Simulation summary

Within DFT (r2SCAN), Au2SnSb (P4/mmm) (+1.6% uniaxial strain along [110]) is found to have a mean atomic volume of 23 Å^3/atom.

TiNb3S4Se4 (P3m1) (at 4.5 GPa) was studied in r²SCAN+D3(BJ), where its mean atomic volume equals 19 Å^3/atom.

Within DFT (r2SCAN), HfAuGeSi (P4/nmm, tetragonal) is found to have a mean atomic volume of 17 Å^3/atom.

Within DFT-PBEsol, Na3CrO4 (I-42m, tetragonal) is found to have a mean atomic volume of 15 Å^3/atom.

Pb3SiO5 (I4/mcm, tetragonal) was studied in MACE-MPA-0 (machine-learned potential), where its mean atomic volume equals 15 Å^3/atom.

Within r²SCAN+rVV10, SnHfSSe3 (Pm, monoclinic) is found to have a mean atomic volume of 25 Å^3/atom.

Within DFT-PBEsol, Ni3Mg (I4/mmm) is found to have a mean atomic volume of 12 Å^3/atom.

Within hybrid DFT (HSE06), NaClF (I4/mmm, tetragonal) (ε_biax = +1.6% in the (110) plane) is found to have a mean atomic volume of 18 Å^3/atom.

Within DFT (r2SCAN), SrCu3Ge4O12 (Im-3, cubic) is found to have a mean atomic volume of 10 Å^3/atom.

BaLaFe2O5 (P4/mmm, tetragonal) (FM ordering) was studied in DFT-PBEsol, where its mean atomic volume equals 13 Å^3/atom.

Within N12, CaMn2P2 (P-3m1, trigonal) is found to have a mean atomic volume of 16 Å^3/atom.

C4H7BrClNS2 (Cc, monoclinic) was studied in hybrid DFT (HSE06), where its mean atomic volume equals 15 Å^3/atom.

MnCo2Al (P4/mmm, tetragonal) was studied in DFT (r2SCAN), where its mean atomic volume equals 11 Å^3/atom.

Within rMS-RPBEl, FeIrPt6 (I4/mmm, tetragonal) is found to have a mean atomic volume of 15 Å^3/atom.

Fe5Co2Ni (I4/mmm, tetragonal) (ε_biax = -1% in the (001) plane) was studied in PET-OMat-S (machine-learned potential), where its mean atomic volume equals 11 Å^3/atom.

Within DFT (LDA), VReFe4 (F-43m, cubic) (ε_biax = +1% in the (001) plane) is found to have a mean atomic volume of 11 Å^3/atom.

Within GFN1-xTB (tight binding), In4AlP4As (R3m) (-2% biaxial strain in the (11-20) plane) is found to have a mean atomic volume of 25 Å^3/atom.

Ti3Cu (Pm-3m, cubic) (ε_biax = -1% in the (110) plane) was studied in DFT-PBEsol, where its mean atomic volume equals 15 Å^3/atom. Experiment gives unstrained Ti3Cu (P4/mmm) a volume of 15.53 Å³/atom (diffraction).

Within SOGGA, Ta2Pd (I4/mcm, tetragonal) is found to have a mean atomic volume of 17 Å^3/atom.

Rh8Ge (I4/mmm, tetragonal) (ε_biax = -3% in the (110) plane) was studied in DFT (r2SCAN), where its mean atomic volume equals 13 Å^3/atom.

Fe4Ir (I4/m, tetragonal) was studied in PET-OMat-S (machine-learned potential), where its mean atomic volume equals 12 Å^3/atom.

Within DFT (r2SCAN), SbGaS2Se (Cm) is found to have a mean atomic volume of 30 Å^3/atom.

Within r²SCAN+SOC, PbRu2S6 (P-31m, trigonal) (at 6 gigapascals) is found to have a mean atomic volume of 18 Å^3/atom.

Ca4Se3 (R-3m, rhombohedral) (ε_biax = +1.5% in the (11-20) plane) was studied in DFT (r2SCAN), where its mean atomic volume equals 30 Å^3/atom.